Computed values

Within PBEsol, L10 NiPt (↑↓↑↓ spin stacking of (100) planes) is found to have a volume of 12.7 Å³/atom. cubic CSn (space group Fm-3m) was studied in r²SCAN+D3(BJ), where its volume equals 13.2 Å³/atom. Within PET-OMAD-S (machine-learned potential), Sn2PbSi (space group Pmm2) (+1.5% uniaxial strain along [010]) is found to have a volume of 32.3 Å³/atom. cubic IrMo6Pt (space group Pm-3) was studied in PET-OMat-S (machine-learned potential) (remark: without LO-TO splitting), where its highest zone-center phonon equals 253 cm-1. rhombohedral CGe4PbSi4 (space group R3m) was studied in MACE-MPA-0 (machine-learned potential), where its elastic constant C11 equals 71.61 GPa, its elastic constant C12 equals 17.54 GPa, its elastic constant C13 equals -81.29 GPa, its elastic constant C33 equals -546.6 GPa and its elastic constant C44 equals -7.57 GPa. Experimentally, Al2Cu (I4/mcm) has a Poisson's ratio of 0.34 (4.2 K, ultrasonic pulse-echo) and a Debye temperature of 402 K (single crystal, from elastic constants, pulse-echo-overlap elastic constants at 4.2 K). fluorite-type Al2Cu (space group Fm-3m) was studied in rev-vdW-DF2, where its elastic constant C44 equals 61.17 GPa, its Poisson's ratio (Hill average) equals 0.257, its longitudinal speed of sound in a polycrystal equals 6.415 km/s, its transverse speed of sound in a polycrystal equals 3.670 km/s and its elastic Debye temperature equals 480.4 K. rhombohedral CoLuMnO4 (space group R3m) was studied in PBE, where its magnetic moment equals 0.98 μB/atom. Within rev-vdW-DF2, tetragonal C2HfTa (space group P4/mmm) (remark: without LO-TO splitting) is found to have a highest zone-center phonon of 639 cm-1.